Simulation summary

crystal, space group, case, functional, remark, result, expt.
HfSnS3, P21/c, -, r²SCAN+rVV10, -, magnetic moment 0.0 μB per atom, -
mercury chromium oxide (Hg₃CrO₆), No. 152, -, HSE06, -, theoretical band gap 2.3 eV, -
Ba₂NbSbO₆, No. 146, -, HSE06, -, theoretical band gap 3.3 eV, -
Zr-Pt-Cd compound ZrPtCd₂, No. 216, -, HSE06, -, volume 19 Å³ per atom, -
MnGe₃O₈, No. 65, temperature: 300, HSE06, without scattering by spins, lattice thermal conductivity in its best direction at 300 K by the Boltzmann equation in HSE06 52.60 W/(m K); mean lattice thermal conductivity with one isotope of each element at 300 K by the Boltzmann equation in HSE06 42.41 W/(m K); lattice thermal conductivity along a at 300 K by the Boltzmann equation in HSE06 36.65 W/(m K); lattice thermal conductivity along b at 300 K by the Boltzmann equation in HSE06 32.79 W/(m K); lattice thermal conductivity along c at 300 K by the Boltzmann equation in HSE06 52.60 W/(m K), -
zirconium chloride (ZrCl₂), No. 194, -, HSE06+D3, -, theoretical least direct gap 2.04 eV; density 4.41 g/cm³; energy above competing phases -110 meV/atom, -
sodium magnesium tin sulfide (Na₂MgSnS₄), No. 10, -, "an independent-particle absorption spectrum (r²SCAN+rVV10, shifted to HSE06's gap)", -, theoretical height of the onset of absorption above the band gap 0.45 eV; birefringence at 589 nm 0.218; refractive index at 589 nm 2.51, -
Ti3Cu2O, P4132, (211) surface, r2SCAN, -, surface energy 2.0 J/m², -
LaHfO2N, Pnma, -, DD-r²SCANH with spin-orbit coupling, -, excess of the least direct gap over the band gap by DD-r2SCANH 0.00 eV, -
magnesium iron palladium oxide (MgFe₂PdO₆), No. 33, -, "PBEsol+DMFT at 600 K with no U on the anions, paramagnetic, at long wavelengths", -, long-wave refractive index by DMFT 2.70, -
Cu₂ZnGeTe₃S, No. 8, -, r²SCAN+rVV10, -, shear modulus 28 GPa; Young's modulus 74 GPa, -
Zr₃GeN₂ (101̄2) surface, No. 194, -, r2SCAN, -, surface energy 1.7 J/m², -
silver vanadium oxide (AgVO₃), No. 161, -, DD-r²SCANH with spin-orbit coupling, -, theoretical band gap 2.7 eV, -
Be2SnSiP4, I-4, (001) surface, r2SCAN, -, surface energy 1.2 J/m², -
thallium yttrium telluride (TlYTe₂), No. 166, -, r²SCAN+rVV10, -, volume 34 Å³ per atom, -
lead selenide (PbSe), No. 141, -, r²SCAN+rVV10, -, volume 29 Å³ per atom, PbSe (Fm-3m): volume 28.71 Å³/atom (diffraction)
Ge₂TeCl₃, No. 156, -, r²SCAN+rVV10, -, magnetic moment 0.0 μB per atom, -
LiZnTiVN₄, No. 82, -, r2SCAN, -, formation energy -1.0 eV per atom, -
triclinic CuWO₄, No. 2, -, r²SCAN+U, -, volume 11 Å³ per atom, volume 11.10 Å³/atom (diffraction)
Sc-Rh-Al compound Sc₁₁Rh₄Al₉, No. 65, -, r2SCAN, -, formation energy -0.7 eV per atom, -
SrZnOS, No. 186, -, r2SCAN, -, magnetic moment 0.0 μB per atom, -
potassium yttrium bismuth telluride (KY₄Bi₂Te₃), No. 166, -, r²SCAN+rVV10, -, volume 32 Å³ per atom, -
MgZn₃GaAsSe₄, No. 160, "start: r²SCAN, carriers: electrons", "G₀W₀@r²SCAN, with spin-orbit coupling where it matters, at 300 K", -, density-of-states mass of the electrons by G0W0 0.12 mₑ, -
K₅Re(CN)₆, No. 12, -, r²SCAN+rVV10, -, theoretical band gap 3.6 eV, -